Within HSE06, YScAlN3 (space group C2/m) is found to have a mean bond length at the Y site for 6-fold coordination of 2.343 Å.
Within PBEsol, orthorhombic Zr₂HfC (space group Cmmm, no. 65) (remark: without LO-TO splitting) is found to have a highest phonon wavenumber at q = 0 (without LO–TO splitting) of 638 cm-1.
tetragonal ZnCu₃W₂ (space group P4/mmm, no. 123) was studied in r²SCAN (remark: doubtful: two programs disagree under PBEsol), where its unit-cell parameter c equals 11.03 Å.
Within r²SCAN, molybdenum ((110) biaxial strain, ε∥ = +1.6%, ε⊥ = 0) is found to have an intrinsic resistivity at 300 K of 6 micro-ohm cm. Experimentally, unstrained Mo (Im-3m) has a resistivity of 5.2 μΩ cm (293 K).
Within SevenNet-0+D3(BJ) (machine-learned potential), monoclinic GaAl₇C₂O₈ (space group Cm, no. 8) is found to have a bulk modulus K of 130 GPa.
trigonal Ag₂Rh₃Sb (space group P3̄m1, no. 164) (biaxially strained by +2.4% in the (0001) plane) was studied in r²SCAN, where its lattice strain perpendicular to the (0001) planes equals -1.494 %.
Within RPA@r2SCAN, tetragonal PbSiP₂ (space group I4̄2d, no. 122) is found to have a ΔHf of 0.0 eV/atom.
hexagonal Ni₂La₂SiP (space group P6̄m2, no. 187) was studied in r²SCAN, where its crystallographic density Dx equals 6.327 g/cc, its mean nearest-neighbor separation equals 2.592 Å, its cell length a equals 4.033 Å, its unit-cell parameter c equals 8.466 Å and its mean Si-site bond distance (CN = 3) equals 2.328 Å.
rhombohedral PtV₃Hf₂ (space group R3̄m, no. 166) was studied in PET-OMAD-S (machine-learned potential), where its single-crystal elastic constant C44 equals 78.32 GPa, its Hill-averaged Poisson ratio equals 0.329, its longitudinal sound speed in the polycrystalline material equals 4.551 km/s, its transverse sound velocity vt of the polycrystalline aggregate equals 2.297 km/s and its θD from the mean sound velocity equals 305.1 K.
Within WC, tetragonal LiNaRb₂Se₂ (space group P4̄m2, no. 115) (remark: without LO-TO splitting) is found to have a highest phonon wavenumber at q = 0 (without LO–TO splitting) of 291 cm-1.
Within PBEsol, orthorhombic Au₂GeSiS₄ (space group Fmm2, no. 42) is found to have a mh* (harmonic average over directions) of 0.487 m_0.
orthorhombic Ni₂W (space group Immm, no. 71) was studied in r²SCAN, where its volume per atom equals 12 Å³/atom.
Within r²SCAN, tetragonal ZnNbZr (space group I4mm, no. 107) is found to have a lowest ω_opt(Γ) (< 0 if imaginary) of 115.4 cm-1.
Within N12, tetragonal In₄P₃Sb (space group I4̄2m, no. 121) is found to have a volume per atom of 27 Å³/atom.
Within PBEsol, HgGa2Se2 (space group R-3m) is found to have a single-crystal elastic constant C13 of 7.60 GPa, a single-crystal elastic constant C33 of 20.47 GPa, a single-crystal elastic constant C44 of 4.09 GPa and a Hill-averaged Poisson ratio of 0.275.
Within PBEsol, tetragonal Zn₂NbTi (space group P4/mmm, no. 123) is found to have an orientationally averaged ρλ figure of merit of 10.19 10⁻¹⁶ Ω m², a basal-plane ρλ of 8.513 10⁻¹⁶ Ω m², an out-of-plane (c-axis) ρλ product of 16.85 10⁻¹⁶ Ω m², a Hill-averaged Poisson ratio of 0.308, a longitudinal sound speed in the polycrystalline material of 5.500 km/s and a transverse sound velocity vt of the polycrystalline aggregate of 2.894 km/s.
HgTe (space group P42/mnm) (+0.5% biaxial strain in the (001) plane) was studied in r²SCAN, where its volume per atom equals 38 Å³/atom. Measurements on unstrained HgTe (F-43m) find a volume of 33.50 Å³/atom (diffraction).
Within PBEsol+DMFT, trigonal MnCa₂O₃ (space group P3̄m1, no. 164) is found to have a maximum long-time d-shell magnetic moment in the paramagnetic phase of 4.865 Bohr magnetons and a largest instantaneous d-electron local moment of 4.879 Bohr magnetons.
cubic AuBiF₆ (space group Fm3̄m, no. 225) was studied in SOGGA, where its volume per atom equals 20 Å³/atom.
monoclinic ZnCu₂SiS₂Te₂ (space group C2, no. 5) (biaxially strained by -0.75% in the (001) plane) was studied in PBEsol, where its volume per atom equals 21 Å³/atom.
Within r²SCAN, triclinic CuLu₃O₆ (space group P1̄, no. 2) is found to have a volume per atom of 12 Å³/atom.
tetragonal HgAg₂GeTe₄ (space group I4̄2m, no. 121) was studied in PET-OMAD-S (machine-learned potential), where its G_VRH equals 13.71 GPa, its VRH Young's modulus equals 37.28 GPa, its single-crystal elastic constant C11 equals 56.45 GPa, its single-crystal elastic constant C12 equals 39.24 GPa, its single-crystal elastic constant C13 equals 38.61 GPa and its single-crystal elastic constant C33 equals 53.21 GPa.
Within PBEsol, rhombohedral CuCaF₆ (space group R3̄, no. 148) (biaxially strained by +1.6% in the (0001) plane) is found to have a lowest ω_opt(Γ) (< 0 if imaginary) of 99.23 cm-1.
Within TPSS, tetragonal TaCdN₂ (space group P4/mmm, no. 123) is found to have a density of states within about 0.2 eV of the Fermi energy of 0.252 states/eV per atom and a Fermi velocity averaged over the Fermi surface of 6.847 10⁵ m/s.